CuAl in No. 51 by SOGGA => average volume per atom 12.9 Å3/atom [experiment: CuAl (C2/m): volume = 14.03 Å³/atom (diffraction)]
HfNi₄ in No. 87 by MACE-MPA-0 (machine-learned potential) => average volume per atom 12.6 Å3/atom
Ag₅Al in No. 189 by HSE12s => calculated band gap 0.00 eV
Ba₅S₄Se in No. 12 by r²SCAN => D_calc 4.385 g/cm^3, mean distance to the closest neighbouring atom 3.211 Å, lattice parameter a 15.17 Å, b lattice parameter 4.574 Å, unit-cell edge length c 11.21 Å, angle between the a and c axes of the conventional cell 119.5 degrees
CdSiPSb in No. 24, in the CdSiPAs lattice by GGA-PBEsol => calculated E_g^dir 0.428 eV
SrCaTi₂SnO₈ in No. 8 by GGA-PBEsol => orientationally averaged electronic relative permittivity ε_r,∞ 4.372, direction-averaged n(0) 2.091
NbOsAs in F-43m by PBEsol+DMFT => largest screened d-shell local moment in the paramagnetic phase 0.035 Bohr magnetons, maximum short-time (τ = 0) d-shell moment 1.646 Bohr magnetons
Cr3Ge in Pm-3n, -1.5% biaxial strain in the (111) plane by GGA-PBEsol => average volume per atom 11.4 Å3/atom
Pb4SnSe2Te3 in R3m, -3% biaxial strain in the (0001) plane by optB86b-vdW => calculated band gap 0.00 eV
scheelite-type scandium vanadate in No. 88, (110) in-plane biaxial strain of +2% by PET-OMAD-S (machine-learned potential) => average volume per atom 10.4 Å3/atom [experiment: unstrained ScVO4 (I41/amd): volume = 11.72 Å³/atom (diffraction)]
Lu₂S₂Te in No. 71 by r²SCAN => calculated band gap 2.05 eV
Ag₄SnSb in No. 123 by AM05 => average volume per atom 19.4 Å3/atom